1. Ge8SSe7 (space group Pm): GLLB-SC hole conductivity effective mass (directional harmonic mean) 0.488 m₀
2. Ta4Al3Ru (space group Im-3m), on the lattice of Sc4Al3Ru: PBEsol DOS within ~0.2 eV of E_F 1.138 states/eV per atom, stiffness matrix element C11 51.20 GPa, stiffness matrix element C12 142.1 GPa, stiffness matrix element C44 17.99 GPa
3. Cu3PSb (space group Pmm2), on the lattice of Cu3PAs: PBE+D3(BJ) DOS within ~0.2 eV of E_F 0.439 states/eV per atom
4. WMoSe4 (space group P-6m2): HSE06@PBE theoretical E_g^dir 1.927 eV; vs expt.: WMoSe4 (alloy, P63/mmc): smallest direct gap = 1.6 eV (80 K, reflectance)